r²SCAN+rVV10 run on L21 ScNi2In finished: shear modulus = 62 GPa, Young's modulus = 162 GPa
DFT-LDA run on SrNi4Sn2 in No. 140 finished: shear modulus = 40 GPa, Young's modulus = 109 GPa
r2SCAN meta-GGA run on Sc5In2Pb2 in No. 64 finished: shear modulus = 27 GPa, Young's modulus = 71 GPa
r2SCAN meta-GGA run on Hf5Zr2N2 in No. 12 finished: shear modulus = 60 GPa, Young's modulus = 159 GPa
r2SCAN meta-GGA run on ScMg2Ni in No. 63 finished: shear modulus = 22 GPa, Young's modulus = 58 GPa
r²SCAN+rVV10 run on Rh4GeSb3 in No. 6 finished: shear modulus = 69 GPa, Young's modulus = 180 GPa
DFT (PBEsol) run on ScGa in No. 63 finished: shear modulus = 42 GPa, Young's modulus = 109 GPa
r²SCAN+U+rVV10 run on MgMn2SnO6 in R3 finished: shear modulus = 79 GPa, Young's modulus = 206 GPa
r²SCAN+rVV10 run on La2GeS in No. 166 finished: shear modulus = 37 GPa, Young's modulus = 94 GPa
r2SCAN meta-GGA run on Co7Ge8NbTe8 in No. 1 finished: shear modulus = 68 GPa, Young's modulus = 167 GPa
r2SCAN meta-GGA run on Ti2Ni3Ir3 in No. 47 finished: shear modulus = 136 GPa, Young's modulus = 347 GPa
r2SCAN meta-GGA run on Mn7AuN2 in No. 123 finished: shear modulus = 93 GPa, Young's modulus = 228 GPa
r2SCAN meta-GGA run on HfO2 (hafnium oxide) in No. 60 finished: shear modulus = 83 GPa, Young's modulus = 217 GPa [lab value: HfO2 (P21/c): shear modulus 109.2 GPa (powder, sonic resonance at room temperature); HfO2 (phase not stated): Young's modulus 220 GPa]
r2SCAN meta-GGA run on BaAg2SnS4 in I222 finished: shear modulus = 16 GPa, Young's modulus = 43 GPa
r2SCAN meta-GGA run on bilayer Ruddlesden-Popper Sr3Mo2O7 finished: shear modulus = 75 GPa, Young's modulus = 195 GPa
r²SCAN+rVV10 run on Cu2HfTe3 in No. 12 finished: shear modulus = 28 GPa, Young's modulus = 72 GPa
r2SCAN meta-GGA run on HfNb2Re in No. 71 finished: shear modulus = 76 GPa, Young's modulus = 200 GPa
r²SCAN+rVV10 run on α-strontium metatantalate finished: shear modulus = 83 GPa, Young's modulus = 209 GPa
r2SCAN meta-GGA run on MoCu3Si8P12 in No. 1 finished: shear modulus = 53 GPa, Young's modulus = 137 GPa
r2SCAN meta-GGA run on YTh3 in No. 12 finished: shear modulus = 31 GPa, Young's modulus = 77 GPa
r2SCAN meta-GGA run on Hf15TaC8N8 in No. 1 finished: shear modulus = 197 GPa, Young's modulus = 474 GPa
r²SCAN+rVV10 run on TaFeGe in No. 62 finished: shear modulus = 89 GPa, Young's modulus = 231 GPa
r2SCAN meta-GGA run on CaZr2Rh3 in No. 123 finished: shear modulus = 43 GPa, Young's modulus = 115 GPa
r2SCAN meta-GGA run on MnSc2O4 in No. 227 finished: shear modulus = 68 GPa, Young's modulus = 179 GPa
r2SCAN meta-GGA run on LuFe4Ge2 in No. 58 finished: shear modulus = 66 GPa, Young's modulus = 168 GPa
r²SCAN+U run on BaCo2V2O8 in I41/acd finished: shear modulus = 47 GPa, Young's modulus = 122 GPa
r2SCAN meta-GGA run on Cu7Si in No. 187 finished: shear modulus = 56 GPa, Young's modulus = 150 GPa
r²SCAN+rVV10 run on Sr3InO in No. 221 finished: shear modulus = 31 GPa, Young's modulus = 74 GPa
r2SCAN meta-GGA run on ScIrAs in P-62m finished: shear modulus = 77 GPa, Young's modulus = 201 GPa
DFT (PBEsol) run on In8BiAs7 in No. 216 finished: shear modulus = 24 GPa, Young's modulus = 63 GPa
r2SCAN meta-GGA run on Th2Cu2In in P4/mbm finished: shear modulus = 28 GPa, Young's modulus = 76 GPa
r2SCAN meta-GGA run on MnNi6Zn in No. 123 finished: shear modulus = 90 GPa, Young's modulus = 233 GPa